β-tetrathiafulvalene (C6H4S4), at 1 GPa by DFT (LDA) → computed minimum vertical band gap 1.536 eV
MoCaS4 [I41/a, #88] by hybrid DFT (HSE06) → computed minimum vertical band gap 1.394 eV, hole effective mass (harmonic mean over directions) 1.178 m₀
hafnium(IV) silicate (HfSiO4) [F-43m, #216], -2.4% uniaxial strain along [110] by DD-RSH-CAM → computed minimum vertical band gap 9.459 eV
wadsleyite (dimagnesium silicate) by GW (G0W0@PBEsol) → computed minimum vertical band gap 7.534 eV; vs lab value: Mg2SiO4 (forsterite, Pnma): band gap 8.7 eV (300 K, normal-incidence specular reflectance)
InBNP [C2/m] by hybrid DFT (HSE06) → computed minimum vertical band gap 2.250 eV, hole effective mass (harmonic mean over directions) 0.427 m₀
CS14 [R-3m], at 0.5 GPa by r2SCAN+rVV10 → computed minimum vertical band gap 2.865 eV
Al2Ga3N3As2 [C2], -1.5% biaxial strain in the (001) plane by hybrid DFT (HSE06) → computed minimum vertical band gap 2.214 eV, hole effective mass (harmonic mean over directions) 1.273 m₀, strain energy per atom 5.194 meV atom⁻¹, average in-plane stress (tensile positive) -3.639 GPa
Al4In2As5Sb [P3m1, #156], at 8 GPa by PBEsol+D3 → computed minimum vertical band gap 0.747 eV
C4H8I4Sn [P-421c, #114], at 6 GPa by DFT (LDA) → computed minimum vertical band gap 2.506 eV
C4H4O2 [P-1, #2], at 2 GPa by DSH → computed minimum vertical band gap 7.297 eV
carbon diselenide (CSe2) [P42/mnm, #136], at 1 GPa by TASK → computed minimum vertical band gap 2.795 eV
K2NiF4-type dicalcium germanate, +0.5% uniaxial strain along [110] by vdW-DF-cx → computed minimum vertical band gap 3.216 eV
Al3GaY3P7 [R3m, #160], on the lattice of In3GaAl3P7 by hybrid DFT (HSE06) → computed minimum vertical band gap 1.899 eV
Fe2SrBa3O9 [P-3m1, #164] by WC → computed minimum vertical band gap 0.896 eV
SnW3S3Se5 [P3m1] by HSE06+D3(BJ) (remark: doubtful: the gap is so narrow that the bands may be crossed or inverted) → computed minimum vertical band gap 1.268 eV
Pb3SnSe2Te2 [P4/mmm] by LAK (remark: doubtful: the gap is so narrow that the bands may be crossed or inverted) → computed minimum vertical band gap 0.015 eV
Ga3In3P5As [P3m1, #156], +2% uniaxial strain along [1-100] by HSE06@PBE → computed minimum vertical band gap 1.186 eV
C8H9NOS [P-1, #2], at 1.5 GPa by r2SCAN+D3(BJ) → computed minimum vertical band gap 3.579 eV
InBa2O3Br [P4/nmm, #129] by DD-RSH-CAM → computed minimum vertical band gap 4.839 eV
Co4Sb4SeS3 [R3] by hybrid DFT (HSE06) → computed minimum vertical band gap 1.532 eV, hole effective mass (harmonic mean over directions) 0.340 m₀
ZrSe2O6 [P-3m1, #164], -3% biaxial strain in the (0001) plane by SCAN+rVV10 → computed minimum vertical band gap 4.291 eV
digallium pentatelluride (Ga2Te5) [I4/m, #87], +3% uniaxial strain along [100], other dimensions held by GW (G0W0@HSE06) → computed minimum vertical band gap 2.037 eV; vs lab value: Ga2Te5 (I4/m): smallest direct gap 1.36 eV (film, optical absorption corrected for scattering)
Sn4Ge2STe5 [P3m1] by DFT (r2SCAN) → computed minimum vertical band gap 0.559 eV
plumbic oxide (PbO2) [I41/amd, #141], +3% biaxial strain in the (100) plane by hybrid DFT (HSE06) (remark: doubtful) → computed minimum vertical band gap 1.048 eV
rubidium tribromoplumbate (RbPbBr3) [R-3c, #167] by DFT (r2SCAN) → computed minimum vertical band gap 2.502 eV
Ga2Sr3O6 [R-3c, #167] by hybrid DFT (HSE06) → computed minimum vertical band gap 3.959 eV
C14H14Cl2N2OHg [P-1, #2], on the lattice of C14H14Cl2N2OZn by M06-2X → computed minimum vertical band gap 5.309 eV
CsSbTe2 [R3m, #160] by DFT (PBEsol) → computed minimum vertical band gap 1.121 eV
Cd4SSeTe2 [P-4m2] by SCAN0 → computed minimum vertical band gap 2.250 eV
Pb2B2SiO7 [P-421m, #113] by DFT (r2SCAN) → computed minimum vertical band gap 3.749 eV
ordered Cd0.6Hg0.2Zn0.2S [R3m, #160] by GW (G0W0@r2SCAN) → computed minimum vertical band gap 1.460 eV
osmium tetraoxide (OsO4) [I-42m, #121] by GW (G0W0@HSE06) → computed minimum vertical band gap 7.154 eV